HfPd8 [I4/mmm] by vdW-DF-C09 -> volume 15.0 Å³ per atom
Mn2InAl [P4/mmm] by DFT (PBEsol) -> volume 14.4 Å³ per atom
SnTe (tin monotelluride) [Pnma] by rev-vdW-DF2 -> volume 32.1 Å³ per atom [experimental value: SnTe (Fm-3m): volume 31.55 Å³/atom (diffraction)]
Sr3Hg2Sn2 [Immm] by DFT (PBEsol) -> volume 31.4 Å³ per atom
Ga6AlSb6As [R3m], P = 2 GPa by MACE-MPA-0 (machine-learned potential) -> volume 27.9 Å³ per atom
HfTiAg10 [I4/mmm] by r2SCAN+rVV10 -> volume 17.2 Å³ per atom
Ba3CaS4 [P4/mmm] by DFT (PBEsol) -> volume 29.7 Å³ per atom
Cu3Pb3Se5Te [P3m1] by SevenNet-l3i5 (machine-learned potential) -> volume 23.8 Å³ per atom
Mo2ReSSe5 [Cm] by r2SCAN+D3(BJ) -> volume 19.8 Å³ per atom
Mg3Zn3P4 [P-43m] by DFT (PBEsol) -> volume 19.1 Å³ per atom
C6H16Al2Cl4N2 [P-1], P = 0.5 GPa by r2SCAN+D3(BJ) -> volume 10.7 Å³ per atom
Cu6MoO8 [Pm-3], ε_[110] = -1.2%, uniaxial by DFT (PBEsol) -> volume 10.7 Å³ per atom